DFT results

PBEsol+DMFT predicts that TaNb6Zn (space group #200) has a largest lasting moment of a d shell in the paramagnet of 0.126 μB, a largest instantaneous moment of a d shell of 1.752 μB and a mass enhancement of the quasiparticles of 1.110. PET-OMAD-S (machine-learned potential) predicts that YPd4CuGa2 (space group #123) has a volume of 15 Å³ per atom. r²SCAN predicts that In2SiGeO7 (space group #4) (remark: doubtful) has a hole mass (harmonic mean over directions) of 2.104 m_e. PBEsol gives beta-Sn (space group I41/amd) (+1% biaxial strain in the (110) plane) (remark: without LO-TO splitting) a top optical phonon of 130 cm⁻¹. In the lab, unstrained Sn (beta-Sn, body-centred tetragonal, I41/amd) shows a highest zone-centre phonon of 125.1 cm⁻¹ (300 K, Raman scattering). B3LYP gives β-PbO2 (space group #136) (+1.5% biaxial strain in the (110) plane) an energy relative to the unstrained cell of 6.132 meV/atom and a mean in-plane stress, positive in tension of 4.580 GPa. evGW0@r2SCAN predicts that Zr4Rh4As3P (space group P-43m) has a calculated band gap of 1.9 eV. HSE06 predicts that Pb2CdSnSe4 (space group #160) (+1.6% uniaxial strain along [0001]) has a calculated smallest direct gap of 0.771 eV, an energy relative to the unstrained cell of 0.958 meV/atom and a uniaxial stress, positive in tension of 0.692 GPa. r²SCAN predicts that Mg5S4Se (space group C2/m) (remark: doubtful) has a mean electron mass of 0.34 electron masses.